According to DFT (LDA), As_S (next to 3 Ti) in a sheet of ZrTi2Sn2S10 (1 out of 30) has a work function of 6.13 eV.
According to r2SCAN+SOC, Vac_W[0] (site 1 of 2) in tetragonal Nb5W3 (space group P4/mmm, no. 123) (supercell size: 32 atoms) has a density of states within about 0.4 eV of the Fermi level of 0.867 states/eV per atom.
At the HSE06+D3(BJ) level, Te_Se (site 1 of 2) in trigonal Hf5S8Se2 (space group P3m1, no. 156) (1 out of 6) shows a calculated widest gap near the Fermi level of 0.704 eV and a calculated gap between filled and empty levels of 0.704 eV. In experiments on undoped HfS1.6Se0.4 (alloy, P-3m1), the band gap is 1.73 eV (300 K, optical absorption edge).
According to DFT-PBEsol, orthorhombic Cd2Zn2S3Se (space group Fmm2, no. 42) has a bulk modulus of 66 GPa.